Calculated properties

With DFT (PBEsol), we obtain for In2GaTe2Se (space group P3m1) (-3% biaxial strain in the (0001) plane) (remark: doubtful) a strain-induced change in total energy of 9.518 meV atom⁻¹. With GFN1-xTB (tight binding), we obtain for WMoS3Se (space group Cm) (-3% biaxial strain in the (100) plane) (remark: doubtful: it relaxed to a cell whose proportions differ from the given one's by over 8%) a calculated bandgap energy of 1.34 eV. Calculations on In3GaSe4 (space group P3m1) with PBE+D3(BJ) (remark: doubtful: the gap is so narrow that the bands may be inverted) yield a harmonic mean of the directional hole effective masses of 0.104 mₑ. Calculations on Au2PdIn3Sn6 (space group Cm) (-0.75% (100) biaxial strain) with DFT (PBEsol) yield an average volume per atom of 24.8 Å3/atom. Calculations on SrMgI4 (space group R-3m) with DFT (PBE) yield an average volume per atom of 40.1 Å3/atom. Calculations on TiCrC2 (space group R-3m) ((0001) plane strained biaxially by +1.6%, remaining dimensions unchanged) with DFT (PBEsol) yield a density of states within about 0.2 eV of the Fermi energy of 0.543 states/eV per atom, an average band velocity magnitude at EF of 2.664 10⁵ m/s, a strain-induced change in total energy of 10.25 meV atom⁻¹ and an average in-plane normal stress (+ tensile, − compressive) of 11.09 GPa. Calculations on HfTi3O8 (space group P2) with DFT (r2SCAN) yield a harmonic mean of the directional hole effective masses of 1.500 mₑ. With CHGNet 0.3.0 (machine-learned potential), we obtain for FeSi (space group P63/mmc) (initial structure: NiAs type) an average volume per atom of 11.4 Å3/atom. With AM05, we obtain for Ta2Sb (space group P63/mmc) a density of states within about 0.2 eV of the Fermi energy of 0.767 states/eV per atom. With DFT (PBEsol), we obtain for LiAuClI (space group Pmm2) a harmonic mean of the directional hole effective masses of 0.495 mₑ. Calculations on FePt2Ni9 (space group P4/mmm) (+2% uniaxial strain parallel to [001]) with DFT (PBE) yield an average volume per atom of 11.9 Å3/atom. With SCAN, we obtain for Pb2TiTaO6 (space group P4/mmm) a density of states within about 0.2 eV of the Fermi energy of 0.276 states/eV per atom and a spin polarisation near the Fermi level of 50.80 %. With DFT (PBE), we obtain for BiSbAs2O10 (space group P-1) (-1% biaxial strain in the (100) plane) a calculated lowest direct band-gap energy E_dir of 1.173 eV. Calculations on Au2CuInSn4 (space group Pmn21) with DFT (PBEsol) yield a longest Sn–neighbour distance in the first coordination sphere of 3.513 Å. Calculations on Pb3Zr2TiO9 (space group Amm2) (-4.5% biaxial strain in the (100) plane, other dimensions held) with DFT (r2SCAN) yield a strain-induced change in total energy of 61.82 meV atom⁻¹ and an average in-plane normal stress (+ tensile, − compressive) of -18.03 GPa. Calculations on TiVO3 (space group R3c) with MACE-MPA-0 (machine-learned potential) yield an average volume per atom of 10.9 Å3/atom. With DFT (r2SCAN), we obtain for Ba2FeNbO6 (space group P4/mmm) (at 7.5 GPa) an average volume per atom of 12.9 Å3/atom. With DFT (PBEsol), we obtain for PbZrO3 (space group Amm2) (-1.6% (010) biaxial strain) a calculated bandgap energy of 2.55 eV. Calculations on ZnReS4 (space group P2/m) (at 9 GPa) with DFT (PBEsol) yield a calculated bandgap energy of 0.00 eV. With PET-OMAD-S (machine-learned potential), we obtain for zinc-blende CdTe (space group F-43m) (-0.5% biaxial strain in the (110) plane) a strain-induced change in total energy of 0.330 meV atom⁻¹ and an average in-plane normal stress (+ tensile, − compressive) of -0.315 GPa. With PET-MAD-S 1.6 (machine-learned potential), we obtain for In7N4P3 (space group R3m) an average volume per atom of 19.5 Å3/atom. Calculations on TiGeO4 (space group Cmmm) (-0.5% (010) biaxial strain) with DFT (PBE) yield a strain-induced change in total energy of 0.962 meV atom⁻¹ and an average in-plane normal stress (+ tensile, − compressive) of -3.005 GPa. With DFT (PBE), we obtain for Ta2NbSi6 (space group C222) a longest Ta–neighbour distance in the first coordination sphere of 2.840 Å. With WC, we obtain for PtNi3Ge2Si2 (space group Pm) (at 6 GPa) a density of states within about 0.2 eV of the Fermi energy of 0.314 states/eV per atom. Calculations on TiGe2O6 (space group C2) with SevenNet-l3i5 (machine-learned potential) yield a lowest optical-branch frequency at the BZ center (negative for an imaginary mode) of 69.97 cm^-1. Calculations on HgSe2 (space group Pa-3) with WC yield an average volume per atom of 25.0 Å3/atom. Calculations on InGaPAs (space group Cm) (under uniaxial strain of +1.5% in the [010] direction, other dimensions fixed) with PBE0@PBE yield a calculated lowest direct band-gap energy E_dir of 1.697 eV. Calculations on Ge5C3 (space group P-43m) with DFT (PBEsol) yield a ρ of 5.742 g/cm3, an average nearest-neighbor distance ⟨dNN⟩ of 2.086 Å, a lattice constant a of 4.869 Å and an avg. NN distance at the Ge site (4 neighbors) of 2.145 Å. Calculations on MgSnCSe (space group R3m) (-0.8% uniaxial strain parallel to [11-20]) with DFT (PBEsol) yield an average volume per atom of 21.5 Å3/atom. Calculations on zinc-blende SiC (under uniaxial strain of -1.5% in the [001] direction, other dimensions fixed) with non-SCC DFTB (tight binding) (remark: without LO-TO splitting) yield a highest Γ-point phonon frequency of 807 cm^-1. Experimentally, unstrained SiC (3C (zinc blende), F-43m) has a highest zone-centre phonon of 797.5 cm⁻¹ (292 K, FTIR reflectance). With r2SCAN+rVV10, we obtain for W2SSe3 (space group P3m1) (+0.75% uniaxial strain parallel to [1-100]) an average volume per atom of 20.1 Å3/atom. Calculations on MgHg3SeTe3 (space group P4/mmm) with MACE-MPA-0 (machine-learned potential) yield a Hill shear modulus of 15.94 GPa, a Young's modulus E in the Hill approximation of 42.67 GPa, an elastic stiffness c11 of 69.35 GPa, an elastic stiffness c12 of 31.16 GPa, an elastic stiffness c13 of 31.06 GPa and an elastic stiffness c33 of 71.16 GPa.